Calculated properties

r²SCAN predicts that Cl6 Cs1 Pt1 Rb1 [F-43m] (remark: without LO-TO splitting) has a highest-frequency Γ mode without LO–TO splitting of 334 cm⁻¹. MEAM (force field) predicts that Fe2 Mn1 Ni3 [C2/m] (-1% uniaxial strain along [100]) has a cell volume per atom of 11.5 Å^3/atom. PBE+D3(BJ) gives WMoS2Te2 [P-6m2] a cell volume per atom of 20.4 Å^3/atom. PET-OMat-S (machine-learned potential) predicts that B8 Ca1 Mg1 [Pmn21] has a ΔEf of -0.18 eV atom⁻¹. PBE gives N1 Si1 Ta1 W1 [Pmm2] a cell volume per atom of 13.4 Å^3/atom. PET-OMAD-S (machine-learned potential) predicts that Te5 Zr1 [Cmcm] (remark: doubtful: it includes the strain energy of another functional's geometry) has a ΔEf of -0.50 eV atom⁻¹. MACE-MPA-0 (machine-learned potential) gives Cu1 Se1 [P42/mmc] a cell volume per atom of 21.2 Å^3/atom. In the lab, Cu1 Se1 (P63/mmc) shows a volume of 19.31 Å³/atom (diffraction). PBEsol gives rock-salt ScS [Fm-3m] a unit-cell edge length a of 5.153 Å, a volumetric mass density of 3.740 g/cm³, a ⟨dNN⟩ of 2.576 Å, a smallest first-neighbour distance of sulfur of 2.576 Å and a largest S–ligand distance in the first coordination shell of 2.576 Å. In the lab, it shows a = 5.166 Å (diffraction) and a density of 3.66 g/cm³ (NaCl type, 298 K). rSCAN gives Hf1 O8 Si2 Zr1 [P1] (remark: doubtful: it includes the strain energy of another functional's geometry) a ΔEf of -3.29 eV atom⁻¹. MEAM (force field) predicts that fcc Ca (-1% uniaxial strain along [001]) has a cell volume per atom of 43.4 Å^3/atom. Experimentally, unstrained Ca (Fm-3m) has a volume of 43.93 Å³/atom (298 K, diffraction). SevenNet-l3i5 (machine-learned potential) predicts that Al2 Co2 Pt1 [I4/mmm] (remark: without LO-TO splitting) has a highest-frequency Γ mode without LO–TO splitting of 341 cm⁻¹. WC predicts that Hf1 Zn1 Zr2 [Fm-3m] has a density of electronic states g(E) within roughly 0.2 eV on either side of the Fermi level of 1.207 states/eV per atom and an average Fermi velocity of 2.910 10⁵ m/s.